DFT results

When NiAs-type NbS (under biaxial strain of +2% in the (0001) plane) is calculated with CHGNet 0.3.0 (machine-learned potential) (remark: without LO-TO splitting), the maximum zone-center phonon frequency (no LO-TO splitting) is 218 1/cm.
We ran DFT (PBE) on AsIn3PSb in P3m1 and found that its ΔHf is -0.2 eV/atom.
We ran PET-MAD-S 1.6 (machine-learned potential) on CSi in P3m1 (under biaxial strain of +2.4% in the (10-10) plane) and found that its strain-induced change in total energy is 17.77 meV/atom and its avg. in-plane stress (+ = tension) is 11.21 GPa.
We ran DFT (r2SCAN) on ordered Mg0.5Zn0.5Se in R-3m (+2% [0001] uniaxial strain) and found that its conduction-band effective mass is 0.24 m_0.
When ordered Si0.5Sn0.5 in I-4m2 is calculated with DFT (PBE), the V/N is 22 A^3/atom.
We ran DFT-LDA on cubic CaCl3Cs (under biaxial strain of +1.5% in the (110) plane) and found that its strain-induced change in total energy is 2.387 meV/atom and its avg. in-plane stress (+ = tension) is 0.852 GPa.
We ran DFT-LDA on Ni5Pd3Si8 in Cm (+3% [001] uniaxial strain) and found that its V/N is 13 A^3/atom.
When O2Si in P1 (under biaxial strain of +2% in the (001) plane) is calculated with DFT (PBEsol) (remark: doubtful), the orientationally averaged effective hole mass (harmonic average) is 4.913 m_0.
When Al10CuPt4 in I4/mmm (+2.4% [110] uniaxial strain) is calculated with DFT (PBE), the mean density of states in a window of roughly ±0.4 eV centred on EF is 0.370 states/eV per atom, the strain-induced change in total energy is 2.625 meV/atom and the uniaxial stress (tension positive) is 2.002 GPa.
We ran DFT-LDA on a sheet of ZrS2 (-0.75% biaxial strain in its plane) and found that its conduction band minimum below the vacuum level is 5.6 eV.
When Ge2NbTi in Amm2 (under biaxial strain of -0.75% in the (100) plane) is calculated with DFT (PBEsol), the V/N is 16 A^3/atom.
When WSeTe in P63mc (-2.25% biaxial strain in the (0001) plane, other dimensions held) is calculated with PBE+D3(BJ), the nearest-neighbor distance averaged over all atoms is 2.588 angstrom, the min. Te–1NN distance is 2.707 angstrom and the longest center-to-vertex distance in the Te coordination polyhedron is 2.707 angstrom.
We ran Tersoff (force field) on Ge in P43212 and found that its V/N is 22 A^3/atom. In experiments on it, the volume is 20.45 Å³/atom (diffraction).
When CN2NbV2 in Pm is calculated with DFT (PBEsol), the V/N is 10 A^3/atom.
We ran PET-OMat-S (machine-learned potential) on NiTi2 in I4/mcm and found that its ΔHf is -0.3 eV/atom. When NiTi2 (cubic, Fd-3m) is measured, the formation enthalpy is -80.8 kJ/mol (298 K).
We ran DFT (PBE) on InSn5 in F222 and found that its V/N is 28 A^3/atom.